Lu2GaAlO6 [R3]
functional: PBE
electron effective mass m*: 0.38 m_0

Hf2S3Se [P3m1, #156], P = 8 GPa
functional: PBE+D3(BJ)
lattice parameter a: 3.517 Å
unit cell dimension c: 10.85 Å
crystallographic density D_x: 7.601 g/cm3
average nearest-neighbor distance: 2.520 Å
shortest S–X distance (X in the first shell): 2.493 Å
maximum first-shell bond length around sulfur: 2.508 Å

TlGaTe2, 2D form, +1.5% in-plane uniaxial strain perpendicular to the shortest lattice vector, other dimensions fixed
functional: PET-OMat-S+D3(BJ) (machine-learned potential)
strain-induced change in total energy: 1.192 meV per atom
uniaxial stress as force per unit width (positive for tension): 0.639 N/m

Sn3S4Se2, 2D form, +1.5% in-plane uniaxial strain perpendicular to the shortest lattice vector, other dimensions fixed
functional: PBE+D3
direction-averaged hole mass m_h (harmonic mean): 0.394 m_0

VW4N5 [P-6m2, #187]
functional: PBE
mean atomic volume: 10.1 Å³ per atom

beta-PtI2 [P21/c, #14]
functional: LDA
mean atomic volume: 28.4 Å³ per atom

ScMo4Cr2O17 [P-3m1, #164]
functional: PBE+U
maximum site-projected spin moment: 2.620 Bohr magnetons

Sc2Ge2Te5 [P-3m1], +1% biaxial strain in the (11-20) plane, other dimensions held
functional: r2SCAN+rVV10
average nearest-neighbor distance: 2.915 Å
shortest Sc–X distance (X in the first shell): 2.845 Å
maximum first-shell bond length around scandium: 3.103 Å

PbSi4C2Ge3 [R3m, #160]
functional: LDA
electronic DOS in a window of about ±0.2 eV centered on the Fermi energy: 0.238 states/eV per atom

HgBa2Ca2Zn3O8 [P4/mmm, #123]
functional: r2SCAN
electronic DOS in a window of about ±0.4 eV centered on the Fermi energy: 0.113 states/eV per atom

NaAuSe [P4/nmm]
functional: PET-OMat-S (machine-learned potential)
E_form: -0.45 eV/atom

Al2Ga2P3As [Pm, #6]
functional: PBE
remark: doubtful
electron effective mass m*: 0.31 m_0

CoAl3 [Pm-3m]
functional: PBE
theoretical VBM–CBM gap: 0.00 eV

antifluorite Mg2Ge [Fm-3m, #225]
functional: r2SCAN
direction-averaged hole mass m_h (harmonic mean): 0.201 m_0
T_m: 1468 K
lab value: hole mass 0.31 m_e, melting point 1388 K

BiSbS3, 2D form
functional: PBEsol
theoretical min. direct gap: 1.154 eV

MgCd3Te4 [Amm2]
functional: WC
electron effective mass m*: 0.08 m_0

CaTiO3 [R3m, #160]
functional: AM05
theoretical min. direct gap: 2.931 eV
lab value: CaTiO3 (orthorhombic perovskite, Pnma): smallest direct gap 3.5 eV (Gamma-Gamma, approximate)

Ge2HfN4 [Pm, #6], (010) in-plane biaxial strain of +4.5%
functional: PBEsol
remark: doubtful
direction-averaged hole mass m_h (harmonic mean): 1.430 m_0
strain-induced change in total energy: 51.44 meV per atom

CdSnO2 [P4mm, #99]
functional: CHGNet 0.3.0+D3(BJ) (machine-learned potential)
mean atomic volume: 15.8 Å³ per atom

SnGe2SiO8 [Imm2, #44]
functional: r2SCAN
E_form: -2.06 eV/atom

Si5C4Ge [I-4, #82]
functional: rSCAN
remark: doubtful: it includes the strain energy of another functional's geometry
E_form: 0.01 eV/atom

BaPO3 [P21/c, #14], [100] axis strained uniaxially by -1.5%
functional: rSCAN
remark: doubtful
electron effective mass m*: 1.68 m_0

MoIr [Pm-3m]
functional: rSCAN
theoretical VBM–CBM gap: 0.00 eV
lab value: MoIr (Pmma): band gap 0 eV (a metal, no gap)

CaWO3 [Pm-3m, #221], P = 6 GPa
functional: PBEsol
theoretical VBM–CBM gap: 0.00 eV

anti-CdCl2-type Cs2O [R-3m]
functional: PET-OMat-S (machine-learned potential)
mean atomic volume: 36.5 Å³ per atom
lab value: volume 33.10 Å³/atom (diffraction)

BaSnO2 [P4mm, #99]
functional: rev-vdW-DF2
E_form: -2.08 eV/atom

AlSb [F-43m, #216]
functional: MS2
electron effective mass m*: 0.31 m_0
lab value: electron mass 0.4 m_e (zincblende)

Zn2STe [R3m, #160]
functional: GLLB-SC
electron effective mass m*: 0.16 m_0

SnPtS4 [P2/m, #10]
functional: r2SCAN
electron effective mass m*: 0.46 m_0

WTiSi2 [Pmc21, #26], ε = +2% along [001], all other strain components zero
functional: PBEsol
average nearest-neighbor distance: 2.487 Å
shortest W–X distance (X in the first shell): 2.512 Å
maximum first-shell bond length around tungsten: 2.613 Å

PbHgSeTe [R3m, #160], P = 2 GPa
functional: LDA
electronic DOS in a window of about ±0.2 eV centered on the Fermi energy: 0.299 states/eV per atom
average v_F: 6.590 10⁵ m/s

Pt3Se4S2 [R3, #146], (0001) in-plane biaxial strain of +2%
functional: PBE+D3(BJ)
strain-induced change in total energy: 9.568 meV per atom
average in-plane normal stress (+ tensile, − compressive): 3.968 GPa